First-principles data

crystal  space group  system  theory  remark  cell volume per atom [Å³/atom]  measured
Ti<sub>4</sub>NbWAl<sub>6</sub>  C2/m  -  PET-OMat-S (machine-learned potential)  -  16  -
fluorite-type PtGa<sub>2</sub>  Fm-3m  -1% strain applied along the [001] axis  rVV10  -  19  unstrained PtGa2 (Fm-3m): volume = 17.21 Å³/atom (diffraction)
CsRbSbF<sub>5</sub>  Amm2  -  PET-MAD-S 1.6+D3(BJ) (machine-learned potential)  -  20  -
CdRu<sub>2</sub>Al<sub>3</sub>  P4/mmm  -  DFT (PBEsol)  -  15  -
MoIr3  P63/mmc  -  MACE-MPA-0 (machine-learned potential)  -  15  volume = 14.29 Å³/atom (diffraction)
GeGaSbSe  P3m1  -  DFT-LDA  doubtful: it relaxed to a cell whose proportions differ from the given one's by over 8%  26  -
ordered PbSe<sub>0.8</sub>Te<sub>0.2</sub>  R-3m  biaxial ε<sub>∥</sub> = -2%, (0001) plane  HSE06 hybrid DFT  -  30  -
HfZrPd4  Cmmm  -  WC  -  17  -
Y<sub>3</sub>ZnIn<sub>2</sub>Al<sub>3</sub>  P-62m  -  DFT (PBEsol)  -  22  -
ScS  P63/mmc  -  vdW-DF-C09  -  17  ScS (Fm-3m): volume = 17.23 Å³/atom (diffraction)
RbCl2F  P4/mmm  -  r2SCAN meta-GGA  -  27  -
ReAlPb  I4mm  -  DFT (PBEsol)  -  17  -
YNiHgGe2  I-4m2  +1.5% biaxial strain in the (001) plane  r2SCAN meta-GGA  -  19  -
brookite TiO2  Pbca  -  r2SCAN meta-GGA  -  11  volume = 10.72 Å³/atom (diffraction)
HgMg<sub>3</sub>STe<sub>3</sub>  Amm2  -  r2SCAN+rVV10  -  31  -
Li<sub>3</sub>MoO<sub>3</sub>F<sub>3</sub>  R3  at 6 gigapascals  PET-OMAD-S (machine-learned potential)  -  9  -